formula; symmetry; system; method; calculated electronic band gap [eV]; measured
CrAu5; Pmmm, No. 47; -; r²SCAN+rVV10; 0.0; -
epsilon-InSe; -; [1-100]–[0001] shear strain: +3.38%; HSE06+D3; 1.2; unstrained InSe (P-6m2): band gap 1.31 eV (4 K, near-band-edge photoluminescence peak)
W2SO5; P4mm, No. 99; (110)-plane biaxial strain: +1%; AM05; 0.6; -
FeRh3AlGa; I4/mmm; -; HSE06; 0.0; -
Ag2ZnSnS4; I-42m, No. 121; -; sX-LDA; 1.2; -
Cs2MoOBr5; I4mm; +1.5% biaxial strain in the (001) plane; GGA-PBEsol; 0.5; -
FeB; P-6m2, No. 187; +2.25% biaxial strain in (11-20), no Poisson relaxation; WC; 0.0; unstrained FeB (Pnma): band gap 0 eV (a metal, no gap)
Ga5AlP6; P3m1, No. 156; -; r²SCAN+D4; 1.7; -
Ru5Cu; P-6m2; -; HSE06; 0.0; -
BeCd3S4; P-43m, No. 215; -; HSE06; 2.8; -
CsInBiH; P3m1; -; r²SCAN+D3(BJ)-ATM; 0.3; -
tetragonal SrNbO3; -; -; HSE06; 0.0; -
Ga2Se2Te; R-3m, No. 166; (0001)-plane biaxial strain: +1%; MGGAC; 0.0; -
BaAg2GeSi; Fmm2; -; HSE06; 0.0; -
SrPbCdO2ICl; Cm, No. 8; -; HSE06; 3.7; -
Sr2ZnO2Br2; C2/m, No. 12; (100)-plane biaxial strain: +1%; AM05; 3.6; -
Ti3ZnIn2; P4/mmm; -; HSE03; 0.0; -
CoNi5; Cmmm, No. 65; -; HSEsol; 0.0; -
BaLa2SnO6; R3; -; HSE06; 4.8; -
NaLi2ScP2; P-3m1, No. 164; -; HSEsol; 0.8; -
CsLiHgF6; P312, No. 149; -; HSE06; 0.0; -
Nb2AuC; R-3m, No. 166; (10-10)-plane biaxial strain: +1%; r²SCAN; 0.0; -
TaNi2B2; I4/mmm; -; HSE06; 0.0; -
LaPd5Al2; I4/mmm, No. 139; -; LDA; 0.0; -